Computed values

At the DFT-PBEsol level, a neutral Ga vacancy in CuGaAl in P4/nmm (24-atom cell) shows a density of states within about 0.4 eV of the Fermi level of 0.339 states/eV per atom. At the r²SCAN+D3(BJ) level, GaPd<sub>7</sub>Ca<sub>2</sub>P<sub>3</sub> in I-4m2 shows a density of states within about 0.4 eV of the Fermi level of 0.376 states/eV per atom. According to r²SCAN+D4, a neutral Sr-on-Ba antisite defect in ordered Ba<sub>0.5</sub>Sr<sub>0.5</sub>Au<sub>2</sub> in P6/mmm (24-atom supercell, referenced to the pure elements) has a defect formation energy of 0.18 eV. At the DFT-PBEsol level, a (100) film of BaInP (about 8 Å thick (on the ordered crystal's own axes), with Sr for the outermost Ba) (remark: doubtful) shows a density of states within about 0.2 eV of the Fermi level of 0.312 states/eV per atom. According to mBEEF, MoTaAs<sub>4</sub> in P2/m has a density of states within about 0.4 eV of the Fermi level of 0.331 states/eV per atom. At the DFT-HSE06 level, a neutral vacant Ba site (11-fold site) in AgBa<sub>2</sub> in P31m (27-atom simulation cell, Ba-rich chemical potentials) (remark: doubtful: it includes the strain energy of another functional's geometry) shows a defect formation energy of 0.19 eV. According to AM05, PtCoFe (11-20) in P-6m2 (film thickness 6.1 Å) has a density of states within about 0.2 eV of the Fermi level of 0.870 states/eV per atom, a spin polarisation near the Fermi level of -64.71 % and a largest spin moment on one atom of 3.015 μB. At the vdW-DF-cx level, Al<sub>2</sub>Ga<sub>4</sub>Ag<sub>2</sub>Mg<sub>3</sub> in P-3m1 (remark: doubtful: it includes the strain energy of another functional's geometry) shows an energy of formation of -0.08 eV/atom. According to DFT-PBEsol, Cs2TaBr2Cl2I2 in Fmmm has a transverse speed of sound in a polycrystal of 1.152 km/s and an elastic Debye temperature of 115.2 K. Experimentally, undoped MoMgO4 (C2/m) has a band gap of 4.97 eV (single crystal, optical absorption edge). At the DFT-HSE06 level, a substitutional vanadium impurity at the Mo site (site 2 of 2) in beta-MoMgO<sub>4</sub> in C2/m (substitution level 1/4) shows a calculated widest gap near the Fermi level of 3.236 eV, a calculated gap between filled and empty levels of 1.808 eV, a net spin moment of the cell of 1 μB and a largest spin moment on one atom of 0.484 μB. According to DFT-PBEsol, Fe<sub>9</sub>O<sub>10</sub> in P-1 (remark: not the ground state) has a density of states within about 0.4 eV of the Fermi level of 0.714 states/eV per atom, a spin polarisation near the Fermi level of -53.83 % and a largest spin moment on one atom of 3.620 μB. At the MS1 level, Li<sub>5</sub>NBr<sub>2</sub> (010) in Immm (film thickness 14.9 Å) shows an electron affinity of 1.55 eV. At the PBEsol+DMFT level, Au<sub>5</sub>Ni<sub>13</sub>Li<sub>2</sub> in I-4 (far configuration) shows a largest lasting moment of a d shell in the paramagnet of 0.396 μB and a largest instantaneous moment of a d shell of 1.020 μB. According to DFT (LDA), a neutral vacant Te site (next to 3 Cd and 1 Hg) in ordered Cd<sub>0.75</sub>Hg<sub>0.25</sub>Se<sub>0.5</sub>Te<sub>0.5</sub> in Pm (32-atom supercell, referenced to the pure elements) (remark: doubtful: it includes the strain energy of another functional's geometry) has a defect formation energy of 2.21 eV. At the DFT-HSE06 level, a neutral N interstitial in hP16-WB3 in P63/mmc (48-atom cell, B-rich) (remark: doubtful: it includes the strain energy of another functional's geometry) shows a defect formation energy of 4.75 eV. According to DFT-r2SCAN, a substitutional Se impurity at the Te site (site 2 of 2) in Al<sub>2</sub>CaTe<sub>4</sub> in Cccm (substitution level 1/16) has a calculated widest gap near the Fermi level of 1.875 eV and a calculated gap between filled and empty levels of 1.875 eV.